Simulation summary

| Crystal | Space group | System | Functional | Remark | Result | lab value |
|---|---|---|---|---|---|---|
| SnTe2 | Fd-3m, #227 | - | HSEsol | - | computed electronic band gap 0.0 eV | - |
| Y2Zr2O7 | Fd-3m | -2.4% biaxial strain in the (001) plane | r2SCAN+rVV10 | doubtful | hole effective mass m_h* harmonically averaged over directions 0.842 mₑ | - |
| wurtzite GaN | P6_3mc, #186 | - | LDA | - | volume per atom 12 Å3/atom | volume 11.52 Å³/atom (diffraction) |
| Ga2AlAs3 | Imm2, #44 | -2% biaxial strain in the (001) plane | GGA-PBEsol | without LO-TO splitting | maximum zone-center phonon frequency (no LO-TO splitting) 369 cm^-1 | - |
| BaSrZr2O6 | P4/mmm, #123 | at 12 GPa | GGA-PBE | - | average electron effective mass 0.44 mₑ | - |
| BaCrFeO4 | Cm, #8 | - | PBE+U | - | volume per atom 16 Å3/atom | - |
| Zr4CP4 | I4/mmm, #139 | - | PET-OMAD-S (machine-learned potential) | without LO-TO splitting | maximum zone-center phonon frequency (no LO-TO splitting) 402 cm^-1 | - |
| hexagonal-diamond Ge | P63/mmc | - | MACE-MPA-0 (machine-learned potential) | - | volume per atom 24 Å3/atom | Ge (Fd-3m): volume 22.64 Å³/atom (298 K, diffraction) |
| ordered Ge0.125Si0.875 | P-43m, #215 | -2.25% biaxial strain in the (001) plane, other dimensions held | PET-OMat-S (machine-learned potential) | - | lowest ω_opt(Γ) (< 0 if imaginary) 114.5 cm^-1 | - |
| Zn3InGaO6 | R3m | -3% uniaxial strain along [0001] | PBE+D3(BJ) | - | average electron effective mass 0.18 mₑ | unstrained Zn3InGaO6 (R-3m): electron mass 0.2 m_e (Seebeck coefficient against carrier density) |
| CsTlBr3 | Pm-3m | on the lattice of CsTlCl3 | GGA-PBE | - | density of electronic states g(E) within roughly 0.2 eV on either side of the Fermi level 0.203 states/eV per atom | - |
| ZrWS4 | P2/m, #10 | at 1.5 GPa | rev-vdW-DF2 | - | volume per atom 19 Å3/atom | - |
| Ni3Fe | I4/mmm, #139 | - | GGA-PBEsol | - | density of electronic states g(E) within roughly 0.2 eV on either side of the Fermi level 0.990 states/eV per atom; average electron speed at the Fermi level 2.407 10⁵ m/s; spin polarisation in the vicinity of the Fermi level -67.21 %; maximum spin magnetic moment on a single atom 2.744 μ_B | Ni3Fe (Cu3Au type, Pm-3m): ordered moment 2.99 μB (for Fe, ordered state) |
| ScB7N8 | P-6m2, #187 | - | r2SCAN+D3(BJ) | - | volume per atom 10 Å3/atom | - |
| Ti3MoCN3 | Amm2, #38 | - | LDA | - | density of electronic states g(E) within roughly 0.2 eV on either side of the Fermi level 0.346 states/eV per atom | - |
| Co3PtTe4 | P2/m, #10 | - | LDA | - | density of electronic states g(E) within roughly 0.2 eV on either side of the Fermi level 0.915 states/eV per atom; maximum spin magnetic moment on a single atom 0.000 μ_B | - |